Compound; Symmetry; Case; experimental value; Theory; Remark; Result
AlIn2N3; Cmc21, #36; -; -; PBEsol; without LO-TO splitting; top zone-centre optical mode 683 cm^-1
In2O2Te; I4/mmm, #139; -; -; r2SCAN; without LO-TO splitting; top zone-centre optical mode 552 cm^-1
ordered Al0.5Ga1.5Ge2O7; P1, #1; -; -; BLYP; -; calculated lowest direct bandgap 2.935 eV
MgB4; Pnma; +2.4% biaxial strain in the (001) plane; -; MS-PBEl; -; "strain energy per atom 9.434 meV per atom; mean in-plane stress σ∥ (positive = tensile) 6.983 GPa"
VMo3; Fm-3m, #225; -; -; optB86b-vdW; -; formation energy -0.1 eV per atom
NiTiO3 (nickel titanium trioxide); R-3, #148; -; NiTiO3 (trigonal): formation enthalpy = -1202.1 kJ/mol (298 K); PBEsol; -; formation energy -2.2 eV per atom
CrBrI2; Amm2, #38; -; -; r2SCAN+rVV10; not the ground state; formation energy -1.0 eV per atom
WNbSi4C6; P3m1, #156; -; -; PBEsol+DMFT; -; "largest persistent d-electron local moment in the paramagnet 0.156 μB; highest instantaneous on-site magnetic moment of the d electrons 1.629 μB; quasiparticle mass enhancement 1.045"
BeMn3Te4; P-4m2, #115; -; -; PBEsol+DMFT; not the ground state; "largest persistent d-electron local moment in the paramagnet 4.808 μB; highest instantaneous on-site magnetic moment of the d electrons 4.828 μB"
AsS (arsenic(II) sulfide); P63/mmc, #194; under 4.5 GPa pressure; AsS (P21/c) at ambient pressure: volume = 24.99 Å³/atom (293 K, diffraction); rev-vdW-DF2; -; volume per atom 18 Å³ per atom
ErZrCo2; Fm-3m, #225; -; -; HSE06; -; calculated band gap Eg 0.0 eV
Ni3AlZn2Ga; C2/m, #12; -2.4% (010) biaxial strain, out-of-plane dimension fixed; -; r2SCAN; -; "DOS within ~0.2 eV of EF 0.459 states/eV per atom; strain energy per atom 17.81 meV per atom; mean in-plane stress σ∥ (positive = tensile) -9.456 GPa"